Computed values

Ni7Si in Fm-3m, -2.4% uniaxial strain along [111]
functional: SevenNet-l3i5 (machine-learned potential)
total energy per atom referenced to zero strain: 5.435 meV per atom
longitudinal stress in uniaxial tension (+) or compression (−): -6.773 GPa

KIn2TiCl6 in R3, -1% uniaxial strain along [1-100]
functional: DFT-PBEsol
mean atomic volume: 29 Å^3/atom

ordered HgTe0.5S0.5 in P1, +3.6% uniaxial strain along [100]
functional: GW (G0W0 from r2SCAN)
calculated band gap: 1.4 eV

C6H4F8N2O6 in P-1, -0.5% uniaxial strain along [100]
functional: HSE06+D3
calculated band gap: 6.4 eV

GaI2 in Cm
functional: r2SCAN+rVV10
mean atomic volume: 41 Å^3/atom
measured: GaI2 (R3c): volume = 39.97 Å³/atom (diffraction)

Ba4N2HCl in R-3m
functional: PET-OMAD-S (machine-learned potential)
bulk modulus: 34 GPa

In7N2P2Sb3 in R3m
functional: PET-OMat-S (machine-learned potential)
remark: without LO-TO splitting
highest Γ-point phonon frequency: 476 cm^-1

ordered SrSi0.5Ge0.5H6 in R-3m, +1.2% biaxial strain in the (0001) plane
functional: DFT-PBEsol
mean atomic volume: 10 Å^3/atom

W3Si2 in P4/mbm, +1% biaxial strain in the (001) plane
functional: HISS+SOC
mean atomic volume: 14 Å^3/atom

C2H5N3O3 in Cc, at 2 GPa
functional: DFT (LDA)
electron effective mass m*: 2.16 m_e

Cu2MnTiS4 in Fmm2
functional: HISS
calculated band gap: 2.5 eV

Fe3CoPtNi7 in Pmm2
functional: EAM (force field)
GH: 63.49 GPa
E_Hill: 169.2 GPa
polycrystalline Poisson's ratio ν (Hill average): 0.332
isotropic aggregate VP: 4.971 km s⁻¹
speed of sound (shear waves, polycrystal): 2.492 km s⁻¹
Debye temperature from elastic constants: 371.2 K

MnCoNi6 in Pmm2
functional: MEAM (force field)
lowest Γ-point phonon frequency excluding acoustic modes (imaginary reported as negative): 150.7 cm^-1

MnRhNi6 in Fmmm
functional: DFT-PBEsol
lattice parameter along the a axis: 4.995 Å
b-axis length: 7.081 Å
c-axis lattice parameter: 10.04 Å
D_calc: 9.537 g/cm³
⟨dNN⟩: 2.455 Å

ordered Mg0.25Zn0.75O in Pm, -1.5% uniaxial strain along [001]
functional: rigid-ion Morse (force field)
mean atomic volume: 12 Å^3/atom

Cu7Ag2 in P-31m, +3% shear strain between [0001] and [1-100]
functional: DFT-PBEsol
total energy per atom referenced to zero strain: 1.872 meV per atom
shear stress component: 1.498 GPa

C16H48Ge4Ga2P2 in P-1
functional: r2SCAN+D3(BJ)
ΔHf: -0.2 eV per atom

NaAlSiSe4 in I-4
functional: RPA@r2SCAN
ΔHf: -1.0 eV per atom

C10H12N2 in Cc, at 1 GPa
functional: evGW@r2SCAN
calculated band gap: 5.4 eV

CdTiO3 in Pnma
functional: DFT-HSE06
strong-absorption onset (α = 10 μm⁻¹): 4.051 eV
reflectivity at 589 nm: 17.52 %
589 nm refractive index: 2.440
k at 589 nm: 0.000
193 nm refractive index: 1.774
k at 193 nm: 1.110

ordered Sn0.125Ge0.75Si0.125 in Amm2
functional: PET-OMAD-S (machine-learned potential)
ΔHf: 0.0 eV per atom

Rb2LiCrI6 in P-3m1, -2.25% biaxial strain in the (0001) plane
functional: PBEsol+DMFT
calculated band gap: 1.5 eV

Sc2Si4O11 in P-1, at 1.5 GPa
functional: evGW0@r2SCAN
calculated lowest direct bandgap: 7.570 eV

C2H14F4O5SZr in P-1
functional: HSE06+D3(BJ)
calculated band gap: 6.2 eV